DFT results

crystal & space group & case & method & volume [Å³ per atom] & experiment \\
\hline
InGaBP$_3$ & P3m1 & uniaxially strained by -1% along [0001] & r2SCAN+D3(BJ) & 19 & - \\
wurtzite InAs & P6$_3$mc & - & DFT-HSE06 & 28 & InAs (F-43m): volume 27.79 Å³/atom (diffraction) \\
RuCo$_2$Al$_3$ & P4/mmm & - & DFT-HSE06 & 12 & - \\
Sc4Au4Cu3Ag & I4mm & - & DFT-r2SCAN & 17 & - \\